Calculated properties

Ca3Al3Sn2VO14 in P321 | DFT (PBEsol) (remark: doubtful) | CBM effective mass 2.22 m_0
spinel magnesium scandium sulfide, uniaxial ε_[001] = +3%, ε_⊥ = 0 | PET-MAD-S 1.6 (machine-learned potential) | strain energy 5.969 meV per atom | stress along the uniaxial loading direction (positive for tension) 2.931 GPa
HfNi3Si4 in Pm, -1.5% (010) biaxial strain | DFT (PBEsol) | N(E) within ~0.2 eV of E_F 0.392 states/eV per atom | strain energy 5.010 meV per atom | mean in-plane normal stress in the tension-positive convention -3.939 GPa
ordered Cs0.75K0.25O2 in C2 | DFT (PBEsol) | theoretical density 3.878 g/cc | average nearest-neighbor distance 1.821 Å | lattice parameter a 15.13 Å | unit-cell parameter b 4.575 Å | c 7.150 Å | lattice parameter β (conventional cell) 101.7 deg
dizirconium silicide in I4/mmm | SevenNet-l3i5 (machine-learned potential) | volume per atom 20.0 Å3/atom [measured: Zr2Si (I4/mcm): volume = 19.29 Å³/atom (diffraction)]
ordered Cd0.6Mg0.4Te in R3m, +2.4% biaxial strain parallel to (0001), zero out-of-plane strain | DFT (PBEsol) | CBM effective mass 0.09 m_0
PdCu4Ni2 in P-1 | PET-OMat-S (machine-learned potential) (remark: without LO-TO splitting) | highest optical phonon frequency at Γ 245 cm^-1
V2GaS4 in Fd-3m | PBEsol+SOC (remark: not the ground state) | magnetic moment 0.67 Bohr magnetons per atom
Zn4HgSeTe4 in P1, +2.4% biaxial strain in the (001) plane | DFT (PBEsol) | CBM effective mass 0.05 m_0
MnIr2Al3 in P4/mmm, -3.6% biaxial strain in the (110) plane, other dimensions held | optB86b-vdW | magnetic moment 0.23 Bohr magnetons per atom
LaPd3Ni2 in P6/mmm | DFT (r2SCAN) | theoretical density 9.528 g/cc | average nearest-neighbor distance 2.640 Å | lattice parameter a 5.333 Å | c 4.073 Å | avg. NN distance at the Pd site (8 neighbors) 2.610 Å
BaRuPtO6 in P-31c | r2SCAN-L | magnetic moment 0.22 Bohr magnetons per atom
ordered GaP0.5As0.375Sb0.125 in P3m1 | hybrid DFT (HSE06) | computed bandgap 0.44 eV
SiF4 in C2/c | DD-RSH-CAM | computed bandgap 16.06 eV
Sr2OTe in P4/nmm, under 6 GPa | B3LYP | absorption edge at α = 10 μm⁻¹ 4.308 eV | optical reflectivity at a wavelength of 589 nm 14.48 % | real part of the complex refractive index at 589 nm 2.228 | 589 nm extinction coefficient 0.000 | real part of the complex refractive index at 193 nm 2.464 | 193 nm extinction coefficient 1.298
LaSn in Cmcm, +1.5% shear, axes [100] and [010] | r2SCAN+SOC | N(E) within ~0.2 eV of E_F 0.746 states/eV per atom | Fermi-surface average of v_F 3.468 10⁵ m/s
Sc3RuCoGa4 in P-6 | SevenNet-l3i5 (machine-learned potential) | volume per atom 16.6 Å3/atom
ordered Al0.5Ga0.5S in Cm | vdW-DF2 (remark: doubtful: it includes the strain energy of another functional's geometry) | ΔH_f -1.00 eV atom⁻¹
InAl2 in P-3m1, -1% (0001) biaxial strain | DFT (r2SCAN) | N(E) within ~0.2 eV of E_F 0.401 states/eV per atom | Fermi-surface average of v_F 13.42 10⁵ m/s | strain energy 1.401 meV per atom | mean in-plane normal stress in the tension-positive convention -1.493 GPa
Sn3Se4 in C2/m, -2% (001) biaxial strain | DFT (r2SCAN) | volume per atom 27.5 Å3/atom
Ag2AlBSe4 in I-4 | vdW-DF2 | volume per atom 24.4 Å3/atom
RuPtCoAl3 in P4mm, +1.5% (001) biaxial strain | DFT (r2SCAN) | magnetic moment 0.08 Bohr magnetons per atom
In6PSb5 in Pmm2 | DFT (r2SCAN) | volume per atom 33.5 Å3/atom
scandium bismuthide in Pm-3m | DFT-LDA | N(E) within ~0.2 eV of E_F 1.459 states/eV per atom